Calculated properties

* SnPb$_{2}$SiGe$_{4}$ (Amm2, orthorhombic): DFT (LDA) computed electronic band gap 0.00 eV
* InGaP2 (P3m1): rSCAN computed electronic band gap 0.86 eV; vs observed: InGaP2 (alloy, F-43m): band gap = 1.9 eV (295 K)